Tl2BeF4 (Pnma): calculated and measured properties

### Volume
| source | value | notes |
|---|---|---|
| r²SCAN | 16.35 Å³/atom | calculated |
| lab | 16.79 Å³/atom | 200 K, diffraction |
| lab | 16.41 Å³/atom | 2 K, diffraction |
| lab | 16.67 Å³/atom | 150 K, diffraction |